Computed values

Crystal, Symmetry, Case, Method, Remark, Result, experiment
GeSb2Se2Te2, R3m, "2D sheet, 2L", rVV10, doubtful, work function 4.16 eV, -
VNbC2, P-6m2, "neutral Nb vacancy defect, cell size N_atoms = 36", DFT-PBEsol, -, density of states within about 0.4 eV of the Fermi level 0.681 states/eV per atom; largest spin moment on one atom 0.007 μB, -
NaCl-type SnAs, -, -, DFT-PBEsol, -, lattice constant a 5.714 Å, "a = 5.723 Å (NaCl-type, X-ray powder diffraction)"
epsilon-InSe, -, "2D sheet, 1L", PBE+D3(BJ), -, energy of formation -0.41 eV per atom, -
Hf5C2N3, C2/m, "O substituting for N (site 1 of 2), 1 out of 9", DFT-PBEsol, doubtful: it includes the strain energy of another functional's geometry, substitution energy -1.15 eV, -
BiSbTe3, -, "neutral Te-on-Bi antisite in a sheet, 20-atom supercell, referenced to the pure elements", DFT-r2SCAN, doubtful: it includes the strain energy of another functional's geometry, defect formation energy 1.34 eV, -
3C-SiC, -, "neutral interstitial H, cell size N_atoms = 54", optB88-vdW, -, computed widest gap near the Fermi level 1.486 eV; computed gap between filled and empty levels 0.000 eV, undoped SiC (F-43m): band gap = 2.42 eV (2 K)
Sb2Ge3O9, P6_3/m, "2D sheet, 2L", rev-vdW-DF2, -, computed band gap 3.24 eV, -
Ni4GeSi3, R3, "Ag substituting for Ni (next to 1 Ge, 6 Ni and 6 Si), 1 out of 16", r2SCAN+rVV10, doubtful: it includes the strain energy of another functional's geometry, substitution energy 2.70 eV, -
TiSi, Cmmm, "(100) facet, 9.0-Å-thick slab", DFT-PBEsol, -, density of states within about 0.2 eV of the Fermi level 0.764 states/eV per atom, -
GeHfSiN4, Pm, -, DFT-PBE, doubtful, hole mass (harmonic mean over directions) 1.580 m_e, -
Zr2N2ClBr, -, "Bi substituting for Zr (site 1 of 2) in a sheet, 1 out of 8", DFT-r2SCAN, doubtful, net spin moment of the cell 1 μB, -